Calculated properties

Calculations on westerveldite (iron arsenide) with DFT (PBE) yield an atomic volume of 13.5 Å3/atom. Measurements on it find a volume of 13.81 Å³/atom (diffraction).